DFT results

Calculations on VSn3S8 [P2/m, No. 10] (-0.8% uniaxial strain along [010]) with PBE+D3(BJ) yield a volume of 21.0 Å³/atom.

Calculations on fergusonite YNbO4 [C2/c] with LAK (remark: doubtful: it includes the strain energy of another functional's geometry) yield a formation energy of -3.47 eV/atom.

With PBE+D3(BJ), we obtain for Sb2Te3 [Pnma, No. 62] (+2% biaxial strain in the (100) plane) a lattice constant a of 12.23 Å, a lattice constant b of 4.301 Å, a lattice constant c of 12.26 Å, a density of 6.449 g/cm³, a mean distance to the nearest neighbour of 2.909 Å and a shortest distance from Te to its first shell of neighbours of 2.847 Å. Measurements on unstrained Sb2Te3 (R-3m) find a density of 6.29 g/cm³ (solid at its melting point).

With DFT (PBEsol), we obtain for HfVO4 [Pmc21] a volume of 17.4 Å³/atom.

Calculations on BiPO5 [Cc] with HSE06@PBE yield a calculated smallest direct gap of 3.526 eV.

Calculations on Cs6OI4 [R-3c, No. 167] with DFT (PBE) yield an electron effective mass of 0.36 m_e.

With DFT (PBEsol), we obtain for IrO2 [P42/mnm] (+2% uniaxial strain along [001]) a volume of 10.6 Å³/atom. In the lab, unstrained IrO2 (P42/mnm) shows a volume of 10.68 Å³/atom (diffraction).

Calculations on Ge2SbGaTe5 [P3m1, No. 156] (-1% biaxial strain in the (0001) plane) with vdW-DF-C09 yield a density of states within about 0.2 eV of the Fermi level of 0.289 states/eV per atom, an energy relative to the unstrained cell of 1.457 meV/atom and a mean in-plane stress, positive in tension of -0.655 GPa.

Calculations on ScCu2InO4 [C2/m, No. 12] (+3% biaxial strain in the (010) plane) with PBE0 yield a calculated smallest direct gap of 3.273 eV.

With GFN1-xTB (tight binding), we obtain for TaNb3S8 [P3m1, No. 156] a volume of 15.9 Å³/atom.

With DFT (PBE), we obtain for NbMo3S8 [Imm2, No. 44] (-0.5% biaxial strain in the (001) plane) (remark: doubtful) a density of states within about 0.4 eV of the Fermi level of 0.237 states/eV per atom.

Calculations on MnB4 [Immm, No. 71] (no spin) with r2SCAN meta-GGA yield a volume of 7.3 Å³/atom. Experimentally, MnB4 (C2/m) has a volume of 7.33 Å³/atom (diffraction).

With PET-MAD-S 1.6 (machine-learned potential), we obtain for In4AlP2Sb3 [R3m] (remark: without LO-TO splitting) a highest zone-center phonon of 318 cm-1.

Calculations on MoWSe4 [P-6m2, No. 187] with DFT-LDA yield a volume of 19.6 Å³/atom.

With MACE-MPA-0+D3(BJ) (machine-learned potential), we obtain for In4P3As [Amm2, No. 38] a volume of 26.6 Å³/atom.

With r2SCAN meta-GGA, we obtain for HfZr6TiN8 [P2/m, No. 10] (+3% uniaxial strain along [010]) a volume of 11.9 Å³/atom.